Calculated properties

| compound | symmetry | case | functional | result | observed |
|---|---|---|---|---|---|
| Zr$_3$Nb$_2$Ge$_3$ | P6$_3$/mcm | (0001)-oriented surface | r2SCAN meta-GGA | workfunction 3.50 eV | - |
| AgHg$_2$InSe$_4$ | I-42m | (001)-oriented surface | r2SCAN+rVV10 | valence band maximum below the vacuum level 5.52 eV | - |
| Ba$_3$Pt$_2$ | R-3 | - | r2SCAN meta-GGA | bulk modulus 33 GPa | - |
| La$_3$SbO$_3$ | C2/m | - | HSE06 hybrid DFT | calculated direct band gap 1.41 eV; D$_{calc}$ 6.31 g/cm³; E$_{hull}$ (compound itself excluded from the hull) -10 meV atom⁻¹ | - |
| Cu2CdSiTe2S2 | C2 | temperature: 300, mass of: S, mass: 127.6 | Boltzmann equation in r2SCAN, with S's mass set to 127.6 | average lattice thermal conductivity at 300 K (BTE, r2SCAN) with the atomic mass of one element changed 3.38 W m-1 K-1; largest principal value of the r2SCAN BTE lattice thermal conductivity tensor at 300 K with the mass of one element artificially altered 3.73 W m-1 K-1; minimum over directions of the lattice thermal conductivity κ$_l$ at 300 K from r2SCAN Boltzmann transport with mass substitution on one element 2.93 W m-1 K-1; ratio of maximum to minimum directional lattice thermal conductivity at 300 K from the Boltzmann transport equation with r2SCAN and an altered atomic mass for one element 1.27; mean phonon thermal conductivity of the isotopically pure crystal at 300 K from the Boltzmann transport equation in r2SCAN, with the mass of one element altered 3.41 W m-1 K-1; mean relative phonon linewidth at 300 K (BTE, r2SCAN, one element's mass changed) 2.09 % | - |
| UCo | I2$_1$3 | - | r2SCAN meta-GGA | bulk modulus 211 GPa | - |
| LiAg2In4 | P4/mmm | - | r2SCAN meta-GGA | magnetization M 0.00 μ_B/atom | - |
| SrBi2O6 | P-31m | - | Boltzmann equation in the hybrid HSE06 | ratio of coherences' conductivity κ$_C$ to total lattice thermal conductivity at 300 K (Boltzmann equation, HSE06) 2.63 %; max/min LTC anisotropy at 300 K (DFT-HSE06 + BTE) 2.19; HSE06-BTE phonon thermal conductivity at 300 K, minimised over all directions 3.51 W m-1 K-1; average phonon linewidth-to-frequency ratio at 300 K from the Boltzmann transport equation with HSE06 1.39 %; orientationally averaged κ$_{ph}$ at T = 300 K from the BTE with HSE06 force constants 6.30 W m-1 K-1; average lattice thermal conductivity at 300 K for a grain size of 20 nm (HSE06) 2.45 W m-1 K-1 | - |
| MgGa$_2$SnN$_4$ | I-42m | - | ensemble Monte Carlo (on r2SCAN's valleys corrected by HSE06) | average electron velocity over the first 50 nm at 300 kV/cm 4.06 10⁷ cm/s; electron drift velocity at 300 kV/cm 2.18 10⁷ cm/s | - |
| ScFe$_2$Si$_2$ | Pbcm | - | r2SCAN meta-GGA | average volume per atom 13.2 A^3/atom | volume = 13.44 Å³/atom (diffraction) |
| HT-clinoenstatite MgSiO$_3$ | - | - | r2SCAN meta-GGA | D$_{calc}$ 3.11 g/cm³; E$_{hull}$ (compound itself excluded from the hull) 7 meV atom⁻¹; cohesive energy 6.03 eV per atom | MgSiO3 (enstatite, Pbca): density = 3.209 g/cm³ (298 K, specific gravity) |
| Sc$_3$MoN$_4$ | P-1 | - | HSE06 hybrid DFT | calculated direct band gap 0.52 eV; D$_{calc}$ 5.52 g/cm³; E$_{hull}$ (compound itself excluded from the hull) -15 meV atom⁻¹ | - |